DFT results

According to r2SCAN+rVV10, tetragonal BeMgTe₂ (I-42d) has a ΔH_f of -0.71 eV atom⁻¹.
In experiments on La2O3 (P-3m1), the formation enthalpy is -1790 kJ/mol (298 K, thermochemical tables). According to r2SCAN, monoclinic lanthanum(III) oxide (La₂O₃) (C2/m) has a ΔH_f of -3.60 eV atom⁻¹.